Q: What does LDA give for C3SSe2Y6 (C2/m) (ε_biax = +1% in the (001) plane)?
A: The density of states within about 0.4 eV of the Fermi level is 0.147 states/eV per atom.

Q: What does optB88-vdW give for SnTa2 (I4/mmm)?
A: The formation energy is 0.0 eV per atom.

Task: estimate the PBEsol result for LiNaS4Ta2 (P-3m1) ((0001)-plane biaxial strain: -1.5%, cell clamped out of plane).
Answer: energy relative to the unstrained cell 6.433 meV/atom and mean in-plane stress, positive in tension -4.036 GPa

Task: estimate the PET-MAD-S 1.6 (machine-learned potential) result for CaNaP (P4/nmm).
Answer: elastic constant C44 31.94 GPa, Poisson's ratio (Hill average) 0.220, longitudinal speed of sound in a polycrystal 5.983 km/s, transverse speed of sound in a polycrystal 3.587 km/s and elastic Debye temperature 416.0 K

Task: estimate the HSE06 result for In3VZr2 (R-3m).
Answer: density of states within about 0.2 eV of the Fermi level 0.350 states/eV per atom, spin polarisation near the Fermi level 25.10 %, shear modulus (Hill average) 69.42 GPa, Young's modulus (Hill average) 168.9 GPa, elastic constant C11 181.3 GPa and elastic constant C12 55.72 GPa

Task: estimate the EAM (force field) result for W5Mo3 (Pm).
Answer: shear modulus (Hill average) 128.3 GPa, Young's modulus (Hill average) 333.5 GPa, Poisson's ratio (Hill average) 0.299, longitudinal speed of sound in a polycrystal 5.446 km/s, transverse speed of sound in a polycrystal 2.915 km/s and elastic Debye temperature 380.1 K

Task: estimate the r2SCAN result for antiperovskite BiCa3N (Pm-3m).
Answer: volume 23 Å³ per atom
When it is measured, the volume is 23.36 Å³/atom (diffraction).

Task: estimate the LDA result for GaAlB2As2P2 (Pm).
Answer: formation energy -0.1 eV per atom

Q: What does LDA give for ORbTl (R3m)?
A: The elastic constant C13 is 19.28 GPa, the elastic constant C33 is 63.63 GPa, the elastic constant C44 is 14.43 GPa, the Poisson's ratio (Hill average) is 0.294, the longitudinal speed of sound in a polycrystal is 2.755 km/s and the transverse speed of sound in a polycrystal is 1.489 km/s.

Task: estimate the HSE06 result for B2CuO4 (C2/c) (remark: not the ground state).
Answer: net magnetic moment 0.1 μB per atom

Task: estimate the r2SCAN result for β-HfMo2O8 (C2/c).
Answer: lowest optical phonon at the zone centre (negative if imaginary) 68.84 cm⁻¹, mean electronic relative permittivity 4.472 and long-wavelength refractive index (mean over directions) 2.115

Q: What does WC give for hexagonal CoGeMn (P63/mmc)?
A: The density of states within about 0.2 eV of the Fermi level is 0.831 states/eV per atom, the spin polarisation near the Fermi level is -28.31 % and the largest spin moment on one atom is 2.879 μB.
As measured, it has an ordered moment of 2.4 μB (hexagonal Ni2In-type, for Mn, NMR).